tetragonal Ga₂NP (P4̄m2) by HSE06 → theoretical largest energy gap near the Fermi level 1.476 eV, theoretical E_gap (HOMO-LUMO) 1.476 eV
B4PAs2Sb (Pmm2) by AM05 → theoretical largest energy gap near the Fermi level 0.525 eV, theoretical E_gap (HOMO-LUMO) 0.525 eV
monoclinic Sb₄SeTe₅ (Cm), S substituting for Te (S_Te) (site 3 of 5), 1 in 15 by HSE06+D3(BJ) → theoretical largest energy gap near the Fermi level 0.349 eV, theoretical E_gap (HOMO-LUMO) 0.349 eV
rhombohedral Na₂LiScCl₆ (R3) by PBEsol → theoretical largest energy gap near the Fermi level 4.026 eV, theoretical E_gap (HOMO-LUMO) 4.026 eV
α-GeSe (Pnma), Mn substituting for Ge (Mn_Ge), 1 in 16 by HSE06 → theoretical largest energy gap near the Fermi level 1.365 eV, theoretical E_gap (HOMO-LUMO) 1.365 eV, M_tot per cell 5 μB, largest local spin magnetic moment μ_spin 4.514 μB [observed: undoped GeSe (Pnma): band gap = 1.08 eV (powder, optical reflectance)]
Ga3BAs4 (P1), Si substituting for B, 1 in 4 by HSE06 → theoretical largest energy gap near the Fermi level 0.693 eV, theoretical E_gap (HOMO-LUMO) 0.000 eV
La₂Zr₂O₇ pyrochlore, H substituting for O (H_O) (next to 4 La), 1 in 28 by r2SCAN → theoretical largest energy gap near the Fermi level 2.959 eV, theoretical E_gap (HOMO-LUMO) 0.917 eV
rhombohedral Sr₃WO₆ (R3̄), Ta substituting for W (Ta_W) (site 1 of 2), 1 in 4 by HSE06 → theoretical largest energy gap near the Fermi level 4.338 eV, theoretical E_gap (HOMO-LUMO) 0.466 eV, M_tot per cell 1 μB, largest local spin magnetic moment μ_spin 0.148 μB
GaP, B substituting for Ga (B_Ga), 1 in 27 by vdW-DF-C09 → theoretical largest energy gap near the Fermi level 1.422 eV, theoretical E_gap (HOMO-LUMO) 1.422 eV [observed: undoped GaP (F-43m): band gap = 2.24 eV (300 K)]
Ca2SnO4 (Pbam), Ga substituting for Sn, 1 in 8 by HSE06 → theoretical largest energy gap near the Fermi level 3.955 eV, theoretical E_gap (HOMO-LUMO) 0.500 eV, M_tot per cell 1 μB, largest local spin magnetic moment μ_spin 0.251 μB [observed: undoped Ca2SnO4 (Pbam): band gap = 5.05 eV]
Al2PAs (P3m1) by HSE06 → theoretical largest energy gap near the Fermi level 2.328 eV, theoretical E_gap (HOMO-LUMO) 2.328 eV
rhombohedral RbHS (R3m) by HSE06 → theoretical largest energy gap near the Fermi level 4.264 eV, theoretical E_gap (HOMO-LUMO) 4.264 eV